First-principles data

| formula | symmetry | case | theory | computed bandgap [eV] | experimental value |
|---|---|---|---|---|---|
| Ca-Cu-Au compound CaCu2Au3 | #191 | lattice fixed to that of CaCu2Zn3 | PBEsol+D3(BJ) | 0.00 | - |
| magnesium cadmium oxide (Mg2CdO3) | #164 | at p = 2 GPa | GW (G0W0 from r²SCAN) | 4.14 | - |
| LiTaO2 | P63/mmc | - | HSE06 | 2.70 | - |
| lanthanum platinum germanide (La2PtGe) | #38 | - | HSE06 | 0.00 | - |
| TeP2O6F2 | #147 | +1% biaxial strain parallel to (0001) | LDA | 3.78 | - |
| Pb3HgSTe3 | R3m | - | HSE06 | 0.49 | - |
| VPSe | #71 | lattice fixed to that of NbPSe | HSE06 | 0.00 | - |
| rhombohedral Al4C3 | - | -1% biaxial strain parallel to (10-10) | HSE06 | 2.07 | unstrained Al4C3 (R-3m): band gap = 2.3 eV (single crystal, optical absorption) |
| Cs2SeI4 | I4/mmm | +2.4% biaxial strain in the (001) plane, other dimensions held | DD-RSH-CAM | 3.73 | - |
| Pb2Ge3 | R-3m | on the lattice of Sn2Ge3 | HISS | 0.00 | - |
| KRbLi2ZrTe4 | #3 | - | HSE06 | 2.32 | - |
| MoSiSb | #107 | - | HSE06 | 0.00 | - |
| ZnGeO3 ilmenite | - | -1.5% biaxial strain parallel to (11-20) | HSE06 | 4.54 | - |
| YLu2F3Br6 | #12 | - | rVV10 | 3.39 | - |
| barium calcium cadmium sulfide (BaCaCdS3) | #63 | - | HSE06 | 3.28 | - |
| Sr4SSe3 | #123 | - | r²SCAN+D3(BJ) | 2.65 | - |
| L12 Pt3Pb | - | - | HISS+SOC | 0.00 | - |
| Hf-Pt-Cu-Zn compound HfPtCuZn | #216 | - | GAM | 0.00 | - |
| Cs2H2SSe | P1 | - | HSE06 | 3.89 | - |
| Cd3Zn5O8 | P3m1 | - | GW (G0W0 from HSE06) | 1.49 | - |
| β-MoB | - | -1.6% biaxial strain parallel to (001) | PBEsol | 0.00 | unstrained MoB (β, Cmcm): band gap = 0 eV (metallic, no gap) |
| Sr2AsI | #166 | - | HSEsol | 2.12 | - |
| CdGaAsS | #160 | +1% biaxial strain parallel to (0001) | HSE06 | 1.35 | - |
| MgB2GeN4 | #121 | uniaxial strain ε = -1.2% along [100] | evGW0@r²SCAN | 4.56 | - |
| ScHBrI | R3m | - | HSE06+D3(BJ) | 3.06 | - |
| SrGeTa2O8 | #12 | - | HSE06 | 5.95 | - |
| lithium vanadium fluoride (LiVF6) | #12 | - | r2SCAN | 3.43 | - |
| magnesium cadmium oxide (MgCd2O3) | #9 | - | HSE06 | 2.01 | - |
| Zr-Ta-Ir compound ZrTaIr2 | #6 | - | HSE06 | 0.00 | - |
| TiPtAg | I4mm | on the lattice of TiNiAg | LAK | 0.00 | - |
| lutetium indium gallium nitride (LuIn2GaN4) | #156 | - | HSE06 | 1.71 | - |
| Ba2SiO4 | #139 | - | RS-DDH | 5.06 | - |